Computed values

[r²SCAN+rVV10] NaPbP (space group P63mc, hexagonal): mean atomic volume = 26.5 Å^3/atom
[DFT (PBEsol)] Cu2GeS4 (space group P-3m1, trigonal): mean atomic volume = 17.6 Å^3/atom
[r²SCAN+rVV10] Pa2Pd2Bi (space group P4/mbm, tetragonal): mean atomic volume = 22.5 Å^3/atom
[r2SCAN meta-GGA] AgZnAl (space group P-3m1, trigonal): mean atomic volume = 15.8 Å^3/atom
[r2SCAN meta-GGA] Ba2IrGa (space group Amm2, orthorhombic): mean atomic volume = 32.4 Å^3/atom
[r2SCAN meta-GGA] Ca5Ti2As6 (space group Pbam, orthorhombic): mean atomic volume = 25.0 Å^3/atom
[rev-vdW-DF2] HfIrTe (space group F-43m): mean atomic volume = 21.9 Å^3/atom
[r²SCAN+rVV10] Rb3Tl5 (space group C2/c, monoclinic): mean atomic volume = 38.7 Å^3/atom
[r²SCAN+rVV10] Ag2PdI6 (space group C2/m, monoclinic): mean atomic volume = 33.5 Å^3/atom
[r2SCAN meta-GGA] Cs2PoO3 (space group P21/c): mean atomic volume = 25.4 Å^3/atom
[r²SCAN+rVV10] RbGe3As3 (space group Pnma, orthorhombic): mean atomic volume = 26.1 Å^3/atom
[r2SCAN meta-GGA] B33 ZrNi (space group Cmcm): mean atomic volume = 16.5 Å^3/atom; vs lab value: volume 16.65 Å³/atom (diffraction)
[r2SCAN meta-GGA] YMgPtIn4 (space group P4/mmm, tetragonal): mean atomic volume = 22.9 Å^3/atom
[r²SCAN+rVV10] CdInSbTe (space group R3m, rhombohedral): mean atomic volume = 34.7 Å^3/atom
[r²SCAN+rVV10] (ClO2)PF6 (space group Cmm2, orthorhombic): mean atomic volume = 12.7 Å^3/atom
[r²SCAN+rVV10] La4CuTe8 (space group Pm, monoclinic): mean atomic volume = 32.5 Å^3/atom